{"formula": "BeLiRbF₄", "sg": "#82", "xc": "DFT-r2SCAN", "mean atomic volume [Å^3/atom]": 14.5}
{"formula": "NbC₁₀F₅", "sg": "#65", "xc": "r2SCAN+rVV10", "mean atomic volume [Å^3/atom]": 15.1}
{"formula": "PaCuO₄", "sg": "#129", "xc": "r2SCAN+rVV10", "mean atomic volume [Å^3/atom]": 13.2}
{"formula": "WV₂Si", "sg": "#40", "xc": "DFT-r2SCAN", "mean atomic volume [Å^3/atom]": 13.4}
{"formula": "GaMgYb", "sg": "#62", "xc": "DFT-r2SCAN", "mean atomic volume [Å^3/atom]": 23.1}
{"formula": "CoP", "sg": "Pnma", "observed": "volume = 11.66 Å³/atom (diffraction)", "xc": "DFT-r2SCAN", "mean atomic volume [Å^3/atom]": 11.3}
{"formula": "Mn₂BeCs₂Se₄", "sg": "#132", "xc": "r2SCAN+rVV10", "mean atomic volume [Å^3/atom]": 27.9}
{"formula": "Mo₂FeRbO₈", "sg": "#147", "xc": "DFT-r2SCAN", "mean atomic volume [Å^3/atom]": 17.1}
{"formula": "K2NiF4-type Ca₂SiO₄", "observed": "Ca2SiO4 (P21/c): volume = 12.36 Å³/atom (diffraction)", "xc": "DFT-r2SCAN", "mean atomic volume [Å^3/atom]": 10.6}
{"formula": "BiCdO2Br", "sg": "C2/m", "xc": "DFT-r2SCAN", "mean atomic volume [Å^3/atom]": 20.2}
{"formula": "Ni₃Y₂CaSb₃", "sg": "#44", "xc": "DFT-PBE", "mean atomic volume [Å^3/atom]": 21.8}
{"formula": "PdNiK₂F₆", "sg": "#155", "xc": "r2SCAN+U", "mean atomic volume [Å^3/atom]": 14.1}
{"formula": "Sn₂PdNaF₁₁", "sg": "#12", "xc": "DFT-r2SCAN", "mean atomic volume [Å^3/atom]": 14.5}
{"formula": "PoTe", "sg": "#225", "xc": "r2SCAN+rVV10", "mean atomic volume [Å^3/atom]": 34.2}
{"formula": "IrFe₂O₆", "sg": "#136", "xc": "DFT-r2SCAN", "mean atomic volume [Å^3/atom]": 10.1}
{"formula": "LiClO4·H2O", "sg": "P1", "xc": "r2SCAN+rVV10", "mean atomic volume [Å^3/atom]": 9.6}